When Ca2Si in P-62m is calculated with DFT-r2SCAN, the B$_0$ is 42 GPa.
When Fe$_2$NiCu in P4/mmm is calculated with DFT-r2SCAN, the B$_0$ is 182 GPa.
When KTi2BiTe in I4mm, tetragonal is calculated with DFT-r2SCAN, the B$_0$ is 25 GPa.
When V$_2$P$_4$S$_{13}$ in P$\bar{1}$ is calculated with r²SCAN+rVV10, the B$_0$ is 18 GPa.
We ran DFT-r2SCAN on Li2Cu5AsCl in P4/nmm and found that its B$_0$ is 60 GPa.
When Al$_2$As$_3$F$_{15}$ in P31m is calculated with DFT-r2SCAN, the B$_0$ is 29 GPa.
We ran DFT-r2SCAN on Mn3CoH in P4/mmm and found that its B$_0$ is 104 GPa.
When olivine lithium ferrophosphate is calculated with r²SCAN+U, the B$_0$ is 100 GPa. As measured, LiFePO4 (Pnma) has a bulk modulus of 91.5 GPa (olivine, powder, equation of state).
We ran DFT-r2SCAN on sodium antimony hexafluoride (NaSbF$_6$) in R$\bar{3}$ and found that its B$_0$ is 9 GPa.
We ran r²SCAN+rVV10 on LaPdCu$_2$ in Pnma and found that its B$_0$ is 97 GPa.
When Cu6Ni2Al3GeS12 in I-4 is calculated with DFT-r2SCAN, the B$_0$ is 86 GPa.
We ran r²SCAN+U+rVV10 on TiNb$_2$O$_6$ in P4$_2$/mnm and found that its B$_0$ is 252 GPa.